At the LDA level, IrCu (P4mm, No. 99) shows a density of states within about 0.2 eV of the Fermi energy of 0.963 states/eV per atom.
At the r2SCAN level, tetragonal YNbO4 ((001) in-plane biaxial strain of +2.4%, no out-of-plane cell relaxation) shows a strain energy per atom of 16.11 meV atom⁻¹ and an average in-plane stress (σ_xx + σ_yy)/2 (tensile > 0) of 8.135 GPa.
According to r2SCAN, Rb2AuBr (P4/mmm, No. 123) has a volume per atom of 35.0 A^3/atom.
At the r2SCAN level, In3AlN3As (P3m1) shows a lowest zone-centre optic mode frequency (negative when imaginary) of 53.23 1/cm.
At the HSE06 level, Ba2Ag5BiSe6 (C2/m, No. 12) shows a computed bandgap of 1.66 eV.
According to PET-MAD-S 1.6+D3(BJ) (machine-learned potential), Sb2BiPTe2Se4 (Cm, No. 8) has a bulk elastic modulus of 25 GPa.
According to LDA, ordered Sn0.5Ge0.5Se0.25S0.5Te0.25 (Pm, No. 6) has a hole conductivity effective mass (directional harmonic mean) of 0.574 m₀.
At the r2SCAN level, In4S2Te3Se (P1) (+2% biaxial strain in the (010) plane) shows a volume per atom of 33.7 A^3/atom.
According to HSE06, Rb3ZnF6 (P-1, No. 2) (keeping the K3ZnF6 lattice) (remark: doubtful: this method may have relaxed the cell to another structure than the given one) has a density of states within about 0.2 eV of the Fermi energy of 0.527 states/eV per atom.
At the r²SCAN+rVV10 level, CoNiF2Br2 (Pm, No. 6) shows a volumetric mass density of 4.764 g cm⁻³, a nearest-neighbor distance averaged over all atoms of 2.170 Å, a mean bond length at the Co site for 3-fold coordination of 2.070 Å and a mean bond length at the Ni site for 3-fold coordination of 2.065 Å.
According to PET-OMAD-S (machine-learned potential), Ga4N2PAs (I-42m, No. 121) has a κ_l,avg (300 K) of 24.09 W m⁻¹ K⁻¹, a phonon thermal conductivity κ_ph in the plane normal to c at 300 K of 24.77 W m⁻¹ K⁻¹, a lattice thermal conductivity parallel to c (300 K) of 22.71 W m⁻¹ K⁻¹ and a mean κ_lat of the monoisotopic crystal at T = 300 K of 24.56 W m⁻¹ K⁻¹.
According to r2SCAN, CaLaPd2As2 (P-3m1) (+3.6% uniaxial strain along [11-20]) (remark: doubtful) has a strain energy per atom of 8.554 meV atom⁻¹.
At the PBEsol level, PbCd3Se2Te2 (Amm2, No. 38) (remark: doubtful) shows an orientationally averaged electronic relative permittivity ε_r,∞ of 10.24 and a static refractive index n(0) averaged over directions of 3.201.
According to PBEsol, Sn4Ge2SeS5 (Cm, No. 8) has a mean bond length at the Se site for 6-fold coordination of 2.867 Å and a mean bond length at the S site for 6-fold coordination of 2.828 Å.
According to HSE06, SeO2 (Fdd2) (remark: doubtful: two programs disagree under PBEsol) has a computed direct gap E_g,dir of 4.859 eV.
According to optB88-vdW, L12 TaRh3 (strained +6.75% in shear between [110] and [001]) (remark: without LO-TO splitting) has a highest Γ-point phonon frequency of 254 1/cm.
According to r²SCAN+rVV10, CoCuZnAl (Cmm2, No. 35) has a computed bandgap of 0.00 eV.
According to SevenNet-l3i5 (machine-learned potential), Cu2CdSiSe4 (Pmn2_1, No. 31) (+1% strain applied along the [010] axis) has a strain energy per atom of 0.369 meV atom⁻¹ and a longitudinal stress in uniaxial tension (+) or compression (−) of 0.514 GPa.
At the SevenNet-l3i5 (machine-learned potential) level, ZrNbAl6 (C2/m) shows a bulk elastic modulus of 116 GPa.
At the PET-OMat-S (machine-learned potential) level, Pt6AuBi (Fm-3m, No. 225) shows a longitudinal sound speed in the polycrystalline material of 3.342 km/s, a transverse acoustic velocity v_T in polycrystalline form of 1.121 km/s and a Debye temperature derived from elastic moduli of 147.8 K.
According to MACE-MPA-0 (machine-learned potential), Hf2InN (P6_3/mmc, No. 194) has a bulk elastic modulus of 154 GPa.
According to MACE-MPA-0+D3(BJ) (machine-learned potential), PbCl4 (C2/c, No. 15) (at 1.5 GPa) has a volume per atom of 27.4 A^3/atom. Measurements on PbCl4 (C2/c) at ambient pressure find a volume of 30.40 Å³/atom (150 K, diffraction).
At the r2SCAN level, WMoIrAl (F-43m, No. 216) shows a density of states within about 0.2 eV of the Fermi energy of 0.229 states/eV per atom and a Fermi velocity averaged over the Fermi surface of 4.545 10⁵ m/s.
At the LDA+SOC level, Ca2CdSnN (P4/mmm, No. 123) shows a density of states within about 0.2 eV of the Fermi energy of 0.544 states/eV per atom.
At the PBEsol level, InGa5NP4As (R3, No. 146) shows a bulk elastic modulus of 87 GPa.
According to rev-vdW-DF2, r-BN (R3m, No. 160) (-1% strain applied along the [11-20] axis) has a lowest zone-centre optic mode frequency (negative when imaginary) of 738.0 1/cm, a κ_l,avg (300 K) of 188.9 W m⁻¹ K⁻¹, a phonon thermal conductivity κ_ph in the plane normal to c at 300 K of 280.0 W m⁻¹ K⁻¹ and a mean κ_lat of the monoisotopic crystal at T = 300 K of 237.2 W m⁻¹ K⁻¹. As measured, unstrained BN (hexagonal, P63/mmc) has a thermal conductivity of 400 W/(m K) (in the basal plane, 298 K, bulk, approximate). As measured, unstrained BN (phase not stated) has a thermal conductivity of 60 W/(m K) (ceramic, 298 to 373 K).
At the TASK level, ordered In0.25Al0.75As0.25Sb0.75 (Cm, No. 8) (biaxial ε_∥ = +3%, (001) plane) shows a computed direct gap E_g,dir of 1.264 eV.
At the rSCAN level, ordered Hf0.5Zr0.5N (P4/mmm, No. 123) shows a volume per atom of 11.7 A^3/atom.
According to PBEsol, InGa5B2Sb8 (R3m) (-3% uniaxial strain along [11-20], other dimensions held) has a lowest zone-centre optic mode frequency (negative when imaginary) of 21.74 1/cm.
At the PBEsol level, Ti4NiAg (P4/mmm, No. 123) shows a lowest zone-centre optic mode frequency (negative when imaginary) of 96.49 1/cm.
According to r2SCAN, chalcopyrite AgGaS2 (-1.5% strain applied along the [001] axis) has a lowest zone-centre optic mode frequency (negative when imaginary) of 33.41 1/cm, an orientationally averaged electronic relative permittivity ε_r,∞ of 6.231 and a static refractive index n(0) averaged over directions of 2.496. When unstrained AgGaS2 (I-42d) is measured, the electronic permittivity is 5.7 (optical reflectivity). When unstrained AgGaS2 (chalcopyrite, I-42d) is measured, the refractive index is 2.32.
At the r²SCAN+SOC level, BaMg2AgAu (I4mm, No. 107) shows a computed bandgap of 0.00 eV.